Calculated properties

Formula; Space group; System; Method; Computed smallest direct gap [eV]; measured
wurtzite ZnO; P63mc; -; PBE0@PBE; 3.324; band gap = 3.37 eV (300 K)
AlAs (aluminium arsenide); -; -2% uniaxial strain along [111]; HSE06@PBE; 2.702; unstrained AlAs (F-43m): smallest direct gap = 2.9 eV (300 K)
CaF2; Fm-3m; +2% biaxial strain in the (111) plane; GLLB-SC; 13.15; unstrained CaF2 (Fm-3m): smallest direct gap = 12.1 eV (far-UV reflectance)
rutile ZnF2; P42/mnm; -; AM05; 3.610; band gap = 7.0 eV
Li₂ZrN₂ (lithium zirconium nitride); P-3m1; -1.6% biaxial strain in the (0001) plane; HSE06@PBE; 3.558; -
antifluorite disodium sulfide; Fm-3m; +2% biaxial strain in the (001) plane; GW (G₀W₀@PBE); 4.064; -
rock-salt LiCl; Fm-3m; -; HSE06@PBE; 7.874; band gap = 9.4 eV
zinc-blende cadmium(II) sulfide; -; at 4 GPa; HSE06 hybrid DFT; 2.001; CdS (sphalerite, F-43m) at ambient pressure: band gap = 2.42 eV (298 K)